{"compound": "Ag2GaVTe4", "space_group": "I-4", "system": "+1% uniaxial strain along [001]", "method": "DFT-LDA", "lattice constant a [Å]": 6.124, "lattice constant c [Å]": 12.24, "density [g/cm³]": 6.126, "mean distance to the nearest neighbour [Å]": 2.613, "shortest distance from V to its first shell of neighbours [Å]": 2.574, "longest distance from V to its first shell of neighbours [Å]": 2.574}
{"compound": "Co5Ni intermetallic", "space_group": "P2/m", "system": "under biaxial strain of -1.5% in the (001) plane", "method": "GGA-PBEsol", "lattice constant a [Å]": 4.188, "lattice constant b [Å]": 2.405, "lattice constant c [Å]": 6.044, "density [g/cm³]": 9.637, "mean distance to the nearest neighbour [Å]": 2.405, "shortest distance from Co to its first shell of neighbours [Å]": 2.405}
{"compound": "ordered CrW0.5Mo0.5N2", "space_group": "P3m1", "method": "GGA-PBEsol", "remark": "doubtful", "lattice constant a [Å]": 2.771, "lattice constant c [Å]": 21.53, "density [g/cm³]": 10.20, "mean distance to the nearest neighbour [Å]": 2.063}
{"compound": "Ba2TiSnO6 (barium titanium tin oxide)", "space_group": "P4/mmm", "method": "GGA-PBE", "lattice constant a [Å]": 4.106, "lattice constant c [Å]": 8.171, "density [g/cm³]": 6.476, "mean distance to the nearest neighbour [Å]": 2.185}
{"compound": "sodium cobalt oxide", "space_group": "Pmmn", "system": "+1% [001] uniaxial strain", "method": "GGA-PBE", "lattice constant a [Å]": 2.841, "lattice constant b [Å]": 4.800, "lattice constant c [Å]": 6.293, "density [g/cm³]": 4.408, "mean distance to the nearest neighbour [Å]": 2.001, "shortest distance from Co to its first shell of neighbours [Å]": 1.885}
{"compound": "In4GaAs2Sb3", "space_group": "R3m", "system": "+2% biaxial strain in the (001) plane", "method": "GGA-PBE", "lattice constant a [Å]": 4.604, "lattice constant c [Å]": 54.72, "density [g/cm³]": 5.176, "mean distance to the nearest neighbour [Å]": 2.744, "shortest distance from Sb to its first shell of neighbours [Å]": 2.707, "longest distance from Sb to its first shell of neighbours [Å]": 2.871}
{"compound": "ZrTa4C5 (zirconium tantalum carbide)", "space_group": "C2/m", "system": "under biaxial strain of +1.2% in the (001) plane", "method": "GGA-PBE", "lattice constant a [Å]": 10.73, "lattice constant b [Å]": 3.233, "lattice constant c [Å]": 7.803, "density [g/cm³]": 12.37, "mean distance to the nearest neighbour [Å]": 2.240, "shortest distance from Zr to its first shell of neighbours [Å]": 2.298}
{"compound": "NiWMo2", "space_group": "Cmm2", "system": "+1.6% uniaxial strain along [100]", "method": "GGA-PBEsol", "lattice constant a [Å]": 3.270, "lattice constant b [Å]": 4.193, "lattice constant c [Å]": 8.330, "density [g/cm³]": 12.63, "mean distance to the nearest neighbour [Å]": 2.561, "shortest distance from Ni to its first shell of neighbours [Å]": 2.526}
{"compound": "Pb2NiVO6 (lead nickel vanadium oxide)", "space_group": "C2/m", "method": "PBE+U", "lattice constant a [Å]": 9.603, "lattice constant b [Å]": 5.555, "lattice constant c [Å]": 5.596, "β of the conventional cell [°]": 125.3}
{"compound": "Cu2CdWO4", "space_group": "I4mm", "system": "at 4 GPa", "method": "GGA-PBEsol", "lattice constant a [Å]": 5.530, "lattice constant c [Å]": 7.582, "density [g/cm³]": 6.981, "mean distance to the nearest neighbour [Å]": 1.983, "shortest distance from W to its first shell of neighbours [Å]": 1.884, "longest distance from W to its first shell of neighbours [Å]": 1.884}
{"compound": "FeCo3Ni intermetallic", "space_group": "Cm", "system": "under biaxial strain of -2.25% in the (001) plane", "method": "GGA-PBEsol", "lattice constant a [Å]": 7.952, "lattice constant b [Å]": 2.398, "lattice constant c [Å]": 6.072, "density [g/cm³]": 9.389, "mean distance to the nearest neighbour [Å]": 2.394, "shortest distance from Co to its first shell of neighbours [Å]": 2.388}
{"compound": "AlGaNAs", "space_group": "P3m1", "system": "under biaxial strain of -2.4% in the (0001) plane", "method": "GGA-PBEsol", "lattice constant a [Å]": 3.479, "lattice constant c [Å]": 6.062, "density [g/cm³]": 4.851, "mean distance to the nearest neighbour [Å]": 2.046, "shortest distance from N to its first shell of neighbours [Å]": 1.883, "longest distance from N to its first shell of neighbours [Å]": 2.082}
{"compound": "rock-salt barium selenide", "method": "GGA-PBEsol", "lattice constant a [Å]": 6.548, "density [g/cm³]": 5.116, "mean distance to the nearest neighbour [Å]": 3.274, "shortest distance from Ba to its first shell of neighbours [Å]": 3.274, "longest distance from Ba to its first shell of neighbours [Å]": 3.274, "experimental value": "a = 6.59 Å (rock salt), density 5.02 g/cm³ (cubic, 298 K)"}
{"compound": "ordered Mg0.5Zn0.5SnO3", "space_group": "R3", "system": "under biaxial strain of -1.2% in the (0001) plane", "method": "GGA-PBEsol", "lattice constant a [Å]": 5.228, "lattice constant c [Å]": 14.24, "density [g/cm³]": 6.251, "mean distance to the nearest neighbour [Å]": 2.027, "shortest distance from Zn to its first shell of neighbours [Å]": 2.022, "longest distance from Zn to its first shell of neighbours [Å]": 2.022}
{"compound": "RhCo2Ni intermetallic", "space_group": "Pmm2", "system": "-1.2% [010] uniaxial strain", "method": "GGA-PBE", "lattice constant a [Å]": 2.605, "lattice constant b [Å]": 4.085, "lattice constant c [Å]": 4.438, "density [g/cm³]": 9.828, "mean distance to the nearest neighbour [Å]": 2.508, "shortest distance from Co to its first shell of neighbours [Å]": 2.493}
{"compound": "BAlAsSb", "space_group": "P3m1", "method": "GGA-PBEsol", "lattice constant a [Å]": 3.761, "lattice constant c [Å]": 6.688, "density [g/cm³]": 4.752, "mean distance to the nearest neighbour [Å]": 2.312}
{"compound": "4H-zinc sulfide", "space_group": "P63mc", "system": "under biaxial strain of +1.2% in the (0001) plane", "method": "GGA-PBE", "lattice constant a [Å]": 3.894, "lattice constant c [Å]": 12.51, "density [g/cm³]": 3.939, "mean distance to the nearest neighbour [Å]": 2.363, "shortest distance from Zn to its first shell of neighbours [Å]": 2.361, "longest distance from Zn to its first shell of neighbours [Å]": 2.376, "experimental value": "unstrained ZnS (4H, P63mc): a = 3.82, c = 12.48 Å; unstrained ZnS (wurtzite, P63mc): density 4.09 g/cm³ (natural mineral)"}
{"compound": "HfGeSi4N8", "space_group": "R3m", "method": "DFT-LDA", "lattice constant a [Å]": 5.656, "lattice constant c [Å]": 14.06, "density [g/cm³]": 6.083, "mean distance to the nearest neighbour [Å]": 1.852}
{"compound": "MoNbSe2S2", "space_group": "P3m1", "system": "P3m1 chemical order, 10% hetero-pairs", "method": "PBE+D3(BJ)", "lattice constant a [Å]": 3.286, "lattice constant c [Å]": 12.30, "density [g/cm³]": 5.929, "mean distance to the nearest neighbour [Å]": 2.475}
{"compound": "Sc3Fe4Si4", "space_group": "Immm", "method": "GGA-PBE", "lattice constant a [Å]": 3.885, "lattice constant b [Å]": 6.546, "lattice constant c [Å]": 12.63}
{"compound": "Rb2Na4Ni2O5", "space_group": "P42/mnm", "method": "PBE+U", "lattice constant a [Å]": 6.468, "lattice constant c [Å]": 10.38}
{"compound": "Ru3IrCo3 intermetallic", "space_group": "P3m1", "system": "-3% [0001] uniaxial strain", "method": "GGA-PBE", "lattice constant a [Å]": 2.693, "lattice constant c [Å]": 28.15, "density [g/cm³]": 12.63, "mean distance to the nearest neighbour [Å]": 2.510, "shortest distance from Ru to its first shell of neighbours [Å]": 2.498, "longest distance from Ru to its first shell of neighbours [Å]": 2.693}
{"compound": "SnMgGe2O4", "space_group": "I4mm", "method": "rev-vdW-DF2", "lattice constant a [Å]": 3.731, "lattice constant c [Å]": 17.81, "density [g/cm³]": 4.720, "mean distance to the nearest neighbour [Å]": 2.058, "shortest distance from Mg to its first shell of neighbours [Å]": 1.967, "longest distance from Mg to its first shell of neighbours [Å]": 1.967}
{"compound": "Zn4VN4", "space_group": "P-43m", "system": "at 5 GPa", "method": "GGA-PBEsol", "lattice constant a [Å]": 4.651, "density [g/cm³]": 6.080, "mean distance to the nearest neighbour [Å]": 1.977, "shortest distance from Zn to its first shell of neighbours [Å]": 2.055, "longest distance from Zn to its first shell of neighbours [Å]": 2.326, "change in volume [%]": -2.736}
{"compound": "Ru5Ni3", "space_group": "Pmm2", "system": "-3.6% biaxial strain in the (001) plane", "method": "GGA-PBEsol", "lattice constant a [Å]": 2.555, "lattice constant b [Å]": 3.978, "lattice constant c [Å]": 9.369, "density [g/cm³]": 11.88, "mean distance to the nearest neighbour [Å]": 2.494, "shortest distance from Ni to its first shell of neighbours [Å]": 2.483}
{"compound": "CuGaI4 (copper gallium iodide)", "space_group": "I-4", "system": "under biaxial strain of +1.5% in the (001) plane", "method": "GGA-PBEsol", "lattice constant a [Å]": 6.218, "lattice constant c [Å]": 11.19, "density [g/cm³]": 4.918, "mean distance to the nearest neighbour [Å]": 2.574, "shortest distance from Cu to its first shell of neighbours [Å]": 2.573, "longest distance from Cu to its first shell of neighbours [Å]": 2.573, "experimental value": "unstrained CuGaI4 (I-4): a = 6.123, c = 11.497 Å (diffraction)"}
{"compound": "PtCu4", "space_group": "Immm", "system": "+2.4% biaxial strain in the (001) plane", "method": "GGA-PBEsol", "lattice constant a [Å]": 2.728, "lattice constant b [Å]": 3.605, "lattice constant c [Å]": 12.71, "density [g/cm³]": 11.94, "mean distance to the nearest neighbour [Å]": 2.478, "shortest distance from Pt to its first shell of neighbours [Å]": 2.573}
{"compound": "WOSe", "space_group": "P-6m2", "system": "-3% uniaxial strain along [0001]", "method": "rev-vdW-DF2", "lattice constant a [Å]": 3.037, "lattice constant c [Å]": 11.49, "density [g/cm³]": 10.09, "mean distance to the nearest neighbour [Å]": 2.313, "shortest distance from W to its first shell of neighbours [Å]": 2.119, "longest distance from W to its first shell of neighbours [Å]": 2.506}
{"compound": "Lu4CoNi2", "space_group": "P-3", "method": "GGA-PBE", "lattice constant a [Å]": 11.04, "lattice constant c [Å]": 3.989}
{"compound": "ordered Mg0.5Cd0.5SnO3", "space_group": "R3", "system": "under biaxial strain of -2% in the (0001) plane", "method": "GGA-PBE", "lattice constant a [Å]": 5.346, "lattice constant c [Å]": 14.90, "density [g/cm³]": 6.352, "mean distance to the nearest neighbour [Å]": 2.074, "shortest distance from Sn to its first shell of neighbours [Å]": 2.049, "longest distance from Sn to its first shell of neighbours [Å]": 2.138}
{"compound": "Ga2NP", "space_group": "P-3m1", "method": "rVV10", "lattice constant a [Å]": 3.265, "lattice constant c [Å]": 15.80, "density [g/cm³]": 4.199, "mean distance to the nearest neighbour [Å]": 2.160, "shortest distance from N to its first shell of neighbours [Å]": 1.885, "longest distance from N to its first shell of neighbours [Å]": 1.885}
{"compound": "Fe3CoPdNi intermetallic", "space_group": "Amm2", "method": "GGA-PBEsol", "lattice constant a [Å]": 3.567, "lattice constant b [Å]": 3.639, "lattice constant c [Å]": 10.74, "density [g/cm³]": 9.325, "mean distance to the nearest neighbour [Å]": 2.483}